Simulation summary

compound  space group  system  method  average volume per atom [Å³ per atom]  experiment
Zr₅Ga₃  I4/mcm  -  PBE  20.3  -
ordered Ba₁.₅Sr₀.₅Pt  P3̄m1  -  r2SCAN  44.4  -
ordered Zr₀.₅Ti₀.₅B  Amm2  -  r2SCAN  12.1  -
ordered Sr₀.₅Ca₀.₅  Pm3̄m  -  r2SCAN  49.7  -
TiRh₂Be  Fm3̄m  -  r2SCAN  12.7  -
scheelite thorium germanate  -  -  r2SCAN+rVV10  12.7  ThGeO4 (I41/amd): volume = 14.24 Å³/atom (diffraction)
LiSbP₂Se₆  P2₁/c  -  r2SCAN+rVV10  24.4  -
Ce₃Ni₂Al₃B  P6̄2m  -  r2SCAN  18.4  -
NaTl₂GaF₆  Fm3̄m  -  r2SCAN  14.8  -
Cs₂ZrSeCl₄  P4mm  -  PBE0  37.5  -
ZrAuIn₂  P4/mmm  -  r2SCAN  20.6  -
Lu₅PtTe₄  I4/m  -  r2SCAN+rVV10  27.1  -
LiHf₆Be₂₂  Fm3̄m  -  r2SCAN  11.0  -
Cu₇Sb  I4/mmm  -  r2SCAN  12.9  -
SrBrCl3  P21/m  no spin  r2SCAN+rVV10  30.5  -
Tl₃NbSe₄  I4̄3m  -  r2SCAN+rVV10  30.3  -
Mg₂PdIn  F4̄3m  -  LDA  17.3  -
ThIrAu  I4/mmm  -  PBE  21.6  -
KMnAs  P4/nmm  -  r2SCAN+rVV10  24.2  -
wurtz-kesterite CZGS  -  -  r2SCAN+rVV10  18.3  -
BaPd12B4  Im-3  -  r2SCAN  14.8  -
tetragonal silicon disulfide  -  -  r2SCAN+rVV10  21.7  volume = 21.34 Å³/atom (diffraction)
MgPdIn  F4̄3m  -  r2SCAN  21.1  -
LiPa₇P₄S₁₂  P1  -  r2SCAN+rVV10  23.3  -